Computed values

At the GAM level, tetragonal ordered Sn0.9Si0.1 (I-4) shows a formation energy of 0.05 eV per atom.
At the DFT (LDA) level, Hf2SSe2Te (P3m1) shows a volume of 24.1 Å³ per atom.
At the PET-OMat-S (machine-learned potential) level, rhombohedral BaCa2SeO6 (R-3) (remark: without LO-TO splitting) shows a highest zone-center phonon frequency of 635 cm⁻¹.
At the DFT (LDA) level, Cs2AuBi (Cmcm) shows a formation energy of -0.50 eV per atom.
According to HSE06+D3(BJ), laitakarite (Bi4Se2S) has a formation energy of -0.31 eV per atom.
According to DD-r2SCANH, trigonal Rb3ClBr2 (P-3m1) has a calculated smallest direct gap of 7.667 eV.
At the PBEsol+SOC level, monoclinic PdPt7Ge2 (Cm) shows a calculated band gap of 0.00 eV.
At the PET-OMat-S+D3(BJ) (machine-learned potential) level, triclinic TaVO5 (P-1) shows a highest zone-centre vibration of the computed cell of 915.3 cm⁻¹ and an energy of mixing from Ta2O5 and V2O5 in the C2/c structure of 12.35 meV/atom.
At the DFT (r2SCAN) level, orthorhombic ordered Cs0.25Rb0.5K0.25F (Imm2) (remark: doubtful) shows a hole mass (harmonic mean over directions) of 3.445 m_e.
At the DFT-PBEsol level, monoclinic K2NaH2F (Cm) shows a static dielectric constant of 21.3.
According to PET-OMAD-S+D3(BJ) (machine-learned potential), orthorhombic Na2AgP (Cmcm) has a volume of 19.7 Å³ per atom.
According to r2SCAN0, rhombohedral Ba2AsI (R3m) has a calculated smallest direct gap of 2.868 eV.
According to hybrid DFT (HSE06), monoclinic ordered LaZnAs0.5P0.5 (C2/m) has a density of states within about 0.4 eV of the Fermi level of 0.276 states/eV per atom and an energy of mixing from LaZnAs and LaZnP in the P63/mmc structure of 3.616 meV/atom.
According to DFT-PBEsol, theta-MnN (I4/mmm) (+1.6% biaxial strain in the (001) plane) has a density of states within about 0.4 eV of the Fermi level of 0.500 states/eV per atom, a highest zone-centre vibration of the computed cell of 541.6 cm⁻¹, a largest spin moment on one atom of 2.818 μB, an energy relative to the unstrained cell of 6.714 meV/atom and a mean in-plane stress, positive in tension of 7.437 GPa. Experiment gives unstrained MnN (theta-MnN, tetragonally distorted NaCl type, I4/mmm) an ordered moment of 3.3 μB (for Mn, 300 K, neutron powder diffraction).
At the vdW-DF-cx level, monoclinic ordered Ge0.5Sn0.5S0.5Se0.5 (Cm) shows a volume of 23.7 Å³ per atom.
According to DFT-PBEsol, trigonal Na3In2GaO6 (P-31m) (+2% uniaxial strain along [0001], other dimensions held) has a calculated smallest direct gap of 2.084 eV.
At the rVV10 level, hexagonal TiSeTe (P6_3mc) (on the lattice of ZrSeTe) shows a calculated band gap of 0.00 eV.
According to hybrid DFT (HSE06), monoclinic ordered MgZnSn0.5Si0.5O4 (C2/m) has a calculated smallest direct gap of 4.412 eV.
According to DFT (r2SCAN), monoclinic Ag4PbSiS6 (Cm) has a mean distance from Pb to its 4 nearest neighbours of 2.562 Å and a mean distance from Si to its 4 nearest neighbours of 2.148 Å.
At the DFT (r2SCAN) level, cubic V2MoRh (Fm-3m) shows a density of states within about 0.2 eV of the Fermi level of 1.231 states/eV per atom, a Drude plasma energy (mean over directions) of 4.894 eV and a resistivity times mean free path, ρλ (mean over directions) of 7.083 10⁻¹⁶ Ω m².
According to HSEsol, Fr2AsOCl4F (I4mm) (-2.4% uniaxial strain along [001]) (remark: without LO-TO splitting) has a highest zone-center phonon frequency of 876 cm⁻¹.
According to DFT-PBEsol, tetragonal TiZrGe (P4/nmm) has an elastic constant C44 of 53.38 GPa, a Drude plasma energy (mean over directions) of 3.632 eV, a Drude plasma energy (in the basal plane) of 3.796 eV, a Drude plasma energy (along c) of 3.279 eV, a resistivity times mean free path, ρλ (mean over directions) of 15.35 10⁻¹⁶ Ω m² and a resistivity times mean free path, ρλ (in the basal plane) of 14.28 10⁻¹⁶ Ω m².
According to r2SCANh, rhombohedral AlTe (R3m) (at 8 GPa) has a calculated smallest direct gap of 3.010 eV.
At the DFT (r2SCAN) level, monoclinic Rb2LaBiTe2S2 (P2/m) shows a volume of 35.7 Å³ per atom.